Simulation summary

Q: What does r2SCAN+rVV10 give for ZrMn2N [P4/mmm]?
A: The ρ_calc is 6.78 g cm⁻³, the E_coh is 5.39 eV per atom and the DOS at the Fermi level is 0.682 per eV per atom.

Q: What does r2SCAN+U give for the iron vanadium oxide Fe2VO5 [P4_122]?
A: The maximum local magnetic moment is 3.96 Bohr magnetons, the magnetization is 0.00 T and the min(E_non-FM) − EFM is -70 meV per magnetic atom.

Task: estimate the r2SCAN result for CaIr3Ge2 [Imma].
Answer: average volume per atom 17.1 Å³/atom

Q: What does r2SCAN+U+rVV10 give for the iron chloride FeCl3 [Immm]?
A: The magnetic moment per atom is 0.00 μB per atom.

Task: estimate the r2SCAN+rVV10 result for the silver rhenium sulfide AgReS4 [I222].
Answer: formation energy per atom -0.17 eV per atom

Task: estimate the r2SCAN result for SrOsSi [P4/nmm].
Answer: modulus of elasticity in shear 31 GPa and modulus of elasticity 70 GPa

Q: What does r2SCAN+U give for FeMoO4·H2O [C2/c]?
A: The formation energy per atom is -1.59 eV per atom.

Q: What does r2SCAN give for the molybdenum ruthenium boride Mo2RuB2 [Pnnm]?
A: The average volume per atom is 11.0 Å³/atom.

Q: What does HSE06 give for the potassium manganese iron sulfide K3MnFeS4 [P1]?
A: The maximum local magnetic moment is 4.13 Bohr magnetons, the magnetization is 0.00 T and the min(E_non-FM) − EFM is -241 meV per magnetic atom.

Task: estimate the r2SCAN result for the sodium holmium sulfide NaHoS2 [R-3m] (remark: 4f moments left out).
Answer: magnetic moment per atom 0.00 μB per atom

Experimentally, HgCdO2 (C2/m) has a volume of 15.04 Å³/atom (diffraction).
Task: estimate the r2SCAN+rVV10 result for the mercury cadmium oxide HgCdO2 [C2/m].
Answer: average volume per atom 15.0 Å³/atom

Task: estimate the r2SCAN+rVV10 result for the sodium cadmium titanium sulfide Na2CdTiS4 [P2/c].
Answer: formation energy per atom -1.31 eV per atom